Task: estimate the MACE-MPA-0 (machine-learned potential) result for LaY2Cu intermetallic (#123).
Answer: E_f -0.1 eV atom⁻¹

Q: What does BLYP give for monoclinic Sr2SiO4 (remark: doubtful: it includes the strain energy of another functional's geometry)?
A: The E_f is -3.3 eV atom⁻¹.
As measured, it has a formation enthalpy of -2329 kJ/mol (monoclinic).

Task: estimate the PBEsol result for LaYSc2O8 (lanthanum yttrium scandium oxide) (#8).
Answer: E_f -3.0 eV atom⁻¹

Q: What does r2SCAN give for AlSb (P42/mnm)?
A: The E_f is -0.2 eV atom⁻¹.
Measurements on AlSb (F-43m) find a formation enthalpy of -50.2 kJ/mol.

Task: estimate the MACE-MPA-0 (machine-learned potential) result for scheelite-type ZrSiO4.
Answer: E_f -3.2 eV atom⁻¹
In the lab, ZrSiO4 (I41/amd) shows a formation enthalpy of -2024 kJ/mol (298 K, NIST-JANAF thermochemical tables).

Q: What does optB88-vdW give for Au2Ir2RhRu3Mg8 (#6) (remark: doubtful: it includes the strain energy of another functional's geometry)?
A: The E_f is -0.3 eV atom⁻¹.

Q: What does BEEF-vdW give for ZnAg2AsSe3S (#1) (remark: doubtful: it includes the strain energy of another functional's geometry)?
A: The E_f is -0.2 eV atom⁻¹.

Q: What does HSE06+D3(BJ) give for Mo2Se3S (#2)?
A: The E_f is -0.6 eV atom⁻¹.

Q: What does SOGGA give for Pt4In (Imma) (remark: doubtful: it includes the strain energy of another functional's geometry)?
A: The E_f is -0.2 eV atom⁻¹.

Task: estimate the SevenNet-l3i5 (machine-learned potential) result for TlNa2PO4 (#121).
Answer: E_f -2.0 eV atom⁻¹

Task: estimate the r2SCAN result for Ti2Bi (I4/mmm).
Answer: E_f -0.2 eV atom⁻¹

Task: estimate the MACE-MPA-0 (machine-learned potential) result for Sc3Cu intermetallic (#62).
Answer: E_f -0.1 eV atom⁻¹